Computed values

Hf2ZrTaO8 (Pmm2), ε_biax = -0.5% in the (001) plane
functional: MACE-MPA-0 (machine-learned potential)
average volume per atom: 11 Å³ per atom

Ni (Fm-3m)
functional: GGA-PBE
average volume per atom: 11 Å³ per atom
lab value: volume 10.94 Å³/atom (293 K, diffraction)

Ru2PtNiSi4 (Pm)
functional: GGA-PBE
mean radius of the first coordination shell around the silicon site: 2.495 Å

MgAl3B8 (Pmmm), ε_biax = +1.2% in the (001) plane
functional: GGA-PBE
average DOS within approximately ±0.4 eV of the Fermi level: 0.112 states/eV per atom
energy difference ΔE with respect to the unstrained lattice: 3.559 meV/atom
direction-averaged in-plane stress σ_ip (positive for tension): 5.399 GPa

GeSb2Se2Te2 (R3m), +1.6% biaxial strain in (0001), no Poisson relaxation
functional: rev-vdW-DF2
average nearest-neighbor distance: 2.899 Å
shortest Te nearest-neighbour distance: 2.840 Å
longest Te bond length in the first coordination shell: 3.208 Å

Mn3SnN (R-3m), at 16 gigapascals
functional: r²SCAN
net magnetization: 0.0 μB per atom
lab value: Mn3SnN (perovskite, Pm-3m) at ambient pressure: saturation moment per atom 0.396 μB (ferromagnetic, per Mn atom)

LiMg2Mn3O8 (R3m)
functional: GGA-PBEsol
average DOS within approximately ±0.4 eV of the Fermi level: 0.223 states/eV per atom
spin polarization near the Fermi level: -85.76 %
largest atomic spin magnetic moment: 2.493 Bohr magnetons

HfSiC2 (P63mc), +3% uniaxial strain along [11-20], other dimensions held
functional: r²SCAN
calculated VBM–CBM gap: 1.5 eV

Mg6S3Se2Te (P3m1)
functional: HSE03
calculated E_g^dir: 2.010 eV

Ti3VO6 (R3)
functional: MACE-MPA-0 (machine-learned potential)
bulk modulus K: 206 GPa

MoReSe4, free-standing 2D crystal, -1.5% in-plane biaxial strain
functional: r²SCAN
vacuum work function: 4.4 eV

FeMnPdNi (Pmmm), under uniaxial strain of +1% in the [010] direction
functional: GGA-PBE
net magnetization: 1.9 μB per atom